C₂Hf₂TaV in Cm, #8 | DFT (PBE) | theoretical density 11.71 g/cm^3 | mean nearest-neighbour distance 2.155 Å | unit cell dimension a 10.90 Å | unit-cell parameter b 3.200 Å | lattice parameter c 5.384 Å | lattice angle β of the conventional cell 112.3 deg
O₆PbSnZr₂ in P4/mmm, #123 | DFT (PBEsol) | theoretical density 7.088 g/cm^3 | mean nearest-neighbour distance 2.238 Å | unit cell dimension a 4.137 Å | lattice parameter c 8.274 Å | mean distance d_avg of the 6 nearest atoms from the Zr site 2.068 Å
CdTe₂Zn in R3̄m, #166 | DFT (PBE) | theoretical density 6.824 g/cm^3 | mean nearest-neighbour distance 2.941 Å | unit cell dimension a 4.189 Å | lattice parameter c 20.80 Å | mean distance d_avg of the 6 nearest atoms from the Te site 2.977 Å
spinel zinc aluminum selenide | DFT (PBE) | theoretical density 4.727 g/cm^3 | mean nearest-neighbour distance 2.515 Å | unit cell dimension a 10.69 Å | mean distance d_avg of the 6 nearest atoms from the Al site 2.577 Å; vs experiment: density = 4.84 g/cm³ (spinel, metastable high-pressure phase, X-ray density), a = 10.61 Å (spinel, high-pressure phase, made at 4.5 GPa and 400 C)
Nb₂P₃Ta in P6̄m2, #187 | DFT (PBEsol) | theoretical density 8.183 g/cm^3 | mean nearest-neighbour distance 2.521 Å | unit cell dimension a 3.289 Å | lattice parameter c 9.959 Å | mean distance d_avg of the 6 nearest atoms from the P site 2.522 Å
BiPtTe in P2₁3, #198, biaxial ε∥ = +1%, (001) plane | DFT (PBE) | theoretical density 11.26 g/cm^3 | mean nearest-neighbour distance 2.786 Å | shortest Bi–neighbor distance in the first coordination shell 2.825 Å | largest Bi–ligand distance in the first coordination shell 3.028 Å | (001) out-of-plane strain -0.846 %; vs experiment: unstrained BiPtTe (maslovite, Pa-3): density = 11.81 g/cm³
AuPd in R3̄m, #166 | DFT (PBEsol) | theoretical density 16.00 g/cm^3 | mean nearest-neighbour distance 2.806 Å | unit cell dimension a 2.820 Å | lattice parameter c 13.71 Å | mean distance d_avg of the 12 nearest atoms from the Pd site 2.813 Å
Na₂Nb₂O₃S₃ in R3, #146 | DFT (PBE) | theoretical density 3.652 g/cm^3 | mean nearest-neighbour distance 2.180 Å | unit cell dimension a 6.075 Å | lattice parameter c 16.04 Å | mean first-shell distance ⟨R⟩ for the Nb site 2.163 Å
β-zinc pyrophosphate in C2/m, #12 | DFT (PBE) | theoretical density 4.100 g/cm^3 | mean nearest-neighbour distance 1.633 Å | unit cell dimension a 6.675 Å | unit-cell parameter b 8.390 Å | lattice parameter c 4.568 Å | lattice angle β of the conventional cell 105.2 deg; vs experiment: Zn2P2O7 (α, C2/c): density = 4.13 g/cm³ (single crystal, X-ray density, X-ray diffraction)
Cu₅Gd in P6/mmm, #191 | DFT (PBEsol) | theoretical density 9.099 g/cm^3 | mean nearest-neighbour distance 2.543 Å | unit cell dimension a 4.982 Å | lattice parameter c 4.032 Å | mean first-shell distance ⟨R⟩ for the Cu site 2.481 Å; vs experiment: a = 5.01, c = 4.12 Å (diffraction)
GeH in P42/mmc | DFT (PBE) | theoretical density 4.994 g/cm^3 | mean nearest-neighbour distance 2.092 Å | unit cell dimension a 2.811 Å | lattice parameter c 6.197 Å | mean distance d_avg of the 4 nearest atoms from the Ge site 2.092 Å
Co₄Fe₃Ni₂Sn₃ in P3̄m1, #164 | DFT (PBE) | theoretical density 8.992 g/cm^3 | mean nearest-neighbour distance 2.573 Å | unit cell dimension a 4.246 Å | lattice parameter c 10.37 Å | mean first-shell distance ⟨R⟩ for the Sn site 2.728 Å